DFT-r2SCAN predicts that Sr3NiZn2Sb4 (space group P-1, No. 2) has a volume of 28.4 Å3/atom.

r²SCAN+rVV10 predicts that Pt2SiS4 (space group R-3m) has a volume of 21.1 Å3/atom.

r²SCAN+U predicts that CuGa2O4 (space group I41/amd) has a volume of 10.2 Å3/atom.

DFT-r2SCAN predicts that Sr2Cu2IrO5 (space group Cmmm, No. 65) has a volume of 13.6 Å3/atom.

r²SCAN+U predicts that Li3Fe2(PO4)3 (space group R-3, No. 148) has a volume of 11.3 Å3/atom. Experiment gives it a volume of 11.21 Å³/atom (diffraction).

DFT-r2SCAN predicts that NbCrCo2 (space group P3m1, No. 156) has a volume of 13.1 Å3/atom.

DFT-r2SCAN gives BaYGe2 (space group C2/m, No. 12) a volume of 28.2 Å3/atom.

DFT-r2SCAN gives CaBi2ZrS6 (space group P2/c, No. 13) a volume of 27.5 Å3/atom.

r²SCAN+rVV10 predicts that AuSiAs (space group R3m, No. 160) has a volume of 22.3 Å3/atom.

DFT-r2SCAN predicts that ScBe4C2N (space group P21/m) has a volume of 7.9 Å3/atom.

r²SCAN+U predicts that Cu2MnIn2V4O16 (space group C2/m, No. 12) has a volume of 12.1 Å3/atom.

DFT-PBEsol gives Sc2WOs4IrB2 (space group P4/mbm) a volume of 13.4 Å3/atom.